Computed values

DFT (PBEsol) gives YZr3N4 (space group P6_3/mmc, hexagonal) a calculated electronic band gap of 0.0 eV.
r2SCAN+rVV10 predicts that Pb3SnSeSTe2 (space group Pm, monoclinic) (Pm order with 20% unlike pairs) has a calculated electronic band gap of 0.7 eV.
r2SCAN meta-GGA gives tetragonal Nb4N3 (+1.5% uniaxial strain along [110], other dimensions held) a calculated electronic band gap of 0.0 eV. When unstrained NbN0.75 (alloy) is measured, the band gap is 0 eV (metallic, no gap).
PBEsol+DMFT gives Pt2NiAgCo8 (space group P2/m) a calculated electronic band gap of 0.0 eV.
r2SCAN meta-GGA gives strontium hexafluoroplumbate(IV) (space group R-3, rhombohedral) a calculated electronic band gap of 3.6 eV.
v2-sregTM predicts that MnPt3 (space group P4/mmm, tetragonal) (+0.8% biaxial strain in the (001) plane) has a calculated electronic band gap of 0.0 eV.
r2SCAN meta-GGA gives BaPb2Te3 (space group P-3m1) a calculated electronic band gap of 1.6 eV.
DFT-LDA predicts that Cu2AuGaSe4 (space group I-42m, tetragonal) (-2% biaxial strain in the (100) plane) has a calculated electronic band gap of 0.0 eV.
TPSSh predicts that silver(I) dicyanamide (space group Cmcm, orthorhombic) (+2% uniaxial strain along [001], other dimensions held) has a calculated electronic band gap of 3.7 eV.
DFT (PBEsol) gives Ag2ZnCl4 (space group Aem2, orthorhombic) a calculated electronic band gap of 1.6 eV.
rev-vdW-DF2 gives cubic tantalum(IV) carbide (-3.6% biaxial strain in the (111) plane) a calculated electronic band gap of 0.0 eV.
SOGGA gives manganese aluminum germanide (space group Pmmn, orthorhombic) (spins parallel) a calculated electronic band gap of 0.0 eV. Experiment gives MnAlGe (P4/nmm) a band gap of 0 eV (metallic, no gap).
HSE06 hybrid DFT predicts that Mg2AuAlTe4 (space group I-42m, tetragonal) has a calculated electronic band gap of 2.1 eV.
HSE06 hybrid DFT gives WTa5Ag2 (space group P-4m2, tetragonal) a calculated electronic band gap of 0.0 eV.
r2SCAN meta-GGA gives K4WO5 (space group I4) a calculated electronic band gap of 3.9 eV.
HSE06 hybrid DFT predicts that cubic potassium hexabromostannate(IV) (space group Fm-3m, cubic) has a calculated electronic band gap of 2.2 eV.